First-principles data

As measured, RbInS2 (C2/c) has a volume of 29.33 Å³/atom (diffraction). At the DFT (r2SCAN) level, RbInS2 in I4/mcm shows a volume of 27.7 Å³/atom. At the r2SCAN+SOC level, In2Ga2PSb3 in #156 shows a volume of 29.8 Å³/atom. According to DFT (PBEsol), AlGe2Sb in I-42d has a volume of 26.3 Å³/atom. According to PBE0-1/3, In3Al2GaSb6 in #157 (-0.75% biaxial strain in the (0001) plane) has a volume of 31.3 Å³/atom. When unstrained ZrGeO4 (I41/a) is measured, the volume is 10.41 Å³/atom (diffraction). At the MACE-MPA-0 (machine-learned potential) level, ZrGeO4 in Cmmm (-0.75% biaxial strain in the (010) plane) shows a volume of 11.4 Å³/atom. At the DFT (r2SCAN) level, In4PAs3 in C2/m shows a volume of 22.4 Å³/atom. According to DFT (r2SCAN), CsK3H4 in I4/mmm (+1.6% biaxial strain in the (001) plane) has a volume of 26.2 Å³/atom. According to DFT (PBEsol), RbMgAgTe2 in #119 has a volume of 30.8 Å³/atom. In the lab, MgB2 (P6/mmm) shows a volume of 9.68 Å³/atom (diffraction). At the BEEF-vdW level, AlB2-type MgB2 in #191 shows a volume of 9.6 Å³/atom. At the DFT (r2SCAN) level, Co2GeS4 in #121 shows a volume of 20.2 Å³/atom. According to DFT (r2SCAN), ScInAl2N4 in #12 (+1.6% biaxial strain in the (100) plane) has a volume of 10.4 Å³/atom. At the hybrid DFT (HSE06) level, Nb8AsP7 in Cmm2 (-0.8% biaxial strain in the (010) plane) shows a volume of 15.7 Å³/atom. According to DFT (PBEsol), TaWTi2C4 in #160 has a volume of 10.2 Å³/atom. At the hybrid DFT (HSE06) level, Pb4CdSe5 in #87 shows a volume of 28.2 Å³/atom. As measured, Pd3Hf (P63/mmc) has a volume of 15.57 Å³/atom (diffraction). At the PET-OMAD-S (machine-learned potential) level, Pd3Hf in #221 shows a volume of 15.5 Å³/atom. At the BLYP level, W2IrRu in #65 shows a volume of 15.7 Å³/atom.